DFT results

Task: estimate the r2SCANh result for BaGe2S5 [No. 5].
Answer: calculated minimum direct energy gap 3.70 eV, ρ 3.61 g cm⁻³ and ΔE vs. competing phases 36 meV atom⁻¹
Measurements on BaGe2S5 (cubic, Fd-3m) find a density of 3.55 g/cm³ (calculated from X-ray cell).

Q: What does r²SCAN give for the Li-Be-Al compound LiBeAl2 [No. 63]?
A: The net magnetic moment μ is 0.00 μB per atom.

Q: What does r2SCAN+rVV10 give for the sodium thallium scandium bromide NaTl2ScBr6 [No. 225]?
A: The net magnetic moment μ is 0.00 μB per atom.

Q: What does evGW0 give for KNH2 [No. 11]?
A: The calculated band gap Eg is 5.43 eV.

Q: What does r²SCAN give for WTc2C3 [P-62m]?
A: The V/N is 10.0 Å3/atom.

Q: What does r2SCAN+U+rVV10 give for MnScO3 [R3m] (remark: the magnetic order is undecided)?
A: The net magnetic moment μ is 0.00 μB per atom.

Task: estimate the r2SCAN+rVV10 result for the potassium molybdenum nitride KMoN6 [No. 166].
Answer: E_f -0.18 eV/atom

Task: estimate the r2SCAN+rVV10 result for Cs4TeCl2 [No. 123].
Answer: net magnetic moment μ 0.00 μB per atom

Task: estimate the r2SCAN+rVV10 result for LiPbBiCl6 [P-6].
Answer: E_f -1.39 eV/atom

Task: estimate the r²SCAN result for perovskite-type LuRh3B.
Answer: V/N 14.2 Å3/atom
In experiments on it, the volume is 14.16 Å³/atom (diffraction).

Q: What does PBEsol, at 300 K with vibrations give for orthorhombic LaTaO4?
A: The PBEsol volume at 300 K including vibrational effects is 13.58 Å3/atom.
Experimentally, it has a volume of 13.72 Å³/atom (diffraction).

Task: estimate the r²SCAN result for NaGeP [No. 198].
Answer: V/N 21.5 Å3/atom

Task: estimate the HSE result for the sodium bismuth tungsten oxide NaBiW2O8 [No. 2].
Answer: V/N 13.6 Å3/atom

Q: What does r2SCAN+rVV10 give for Cs3(OH)3·2H2O [No. 6]?
A: The V/N is 13.7 Å3/atom.

Q: What does r²SCAN give for the lanthanum molybdenum oxide LaMoO3 [No. 167]?
A: The net magnetic moment μ is 0.00 μB per atom.

Q: What does r2SCAN+U give for AgMoO2F4 [No. 12]?
A: The ρ is 4.27 g cm⁻³.